Computed values

TmLa2O4I (P4/mmm) / GGA-PBEsol (remark: doubtful) / DOS near E_F (about ±0.2 eV) 0.772 states/eV per atom
FeAu3 (Pmmn) / r²SCAN / DOS near E_F (about ±0.2 eV) 0.452 states/eV per atom / spin polarisation in the vicinity of the Fermi level -37.30 % / G_H 30.79 GPa / Hill Young's modulus E_H 86.54 GPa / max. atomic spin moment m_s 3.451 μ_B / Poisson's ratio (Voigt–Reuss–Hill average) 0.405; vs experimental value: FeAu3 (alloy, Fm-3m): ordered moment 3 μB (for Fe, SQUID magnetometry)
Be2TeSe (Cmmm) / PBE0 (remark: doubtful: it includes the strain energy of another functional's geometry) / energy of mixing ΔE_mix (reference states: BeSe and BeTe, both in space group P42/mnm) 22.51 meV per atom
PdInAgCu (P4mm) / MS-PBEl / calculated bandgap energy 0.00 eV
TeSe2 (R-3m), +0.5% uniaxial strain along [1-100] / optPBE-vdW / strain energy per atom 0.119 meV per atom / σ (uniaxial, tension positive) 0.292 GPa
PdCl3F (Cm) / r²SCAN / formation energy from the elements -0.63 eV atom⁻¹
Ti2C (Pbcn) / HSE / calculated bandgap energy 0.00 eV
Y3HfCu2 (P4/mmm) / GGA-PBEsol / average volume per atom 21.9 Å³/atom
ZrTiNi2Ge4 (P4mm) / MACE-MPA-0 (machine-learned potential) / second-order elastic constant C44 84.06 GPa / Poisson's ratio (Voigt–Reuss–Hill average) 0.261 / polycrystalline longitudinal elastic wave velocity v_l 5.345 km/s / transverse wave speed c_T in a polycrystalline solid 3.038 km/s / elastic-constant Debye temperature T_D 402.0 K
Pb3GeSn2 (P3m1) / optB88-vdW / wavenumber of the lowest-lying optical phonon at the Brillouin zone centre (negative if imaginary) 20.71 cm⁻¹
In4GaAs4Sb (I-4m2) / r2SCAN+D3(BJ)-ATM / formation energy from the elements -0.32 eV atom⁻¹
MgHg2Se3 (P6_3mc) / r²SCAN / formation energy from the elements -0.64 eV atom⁻¹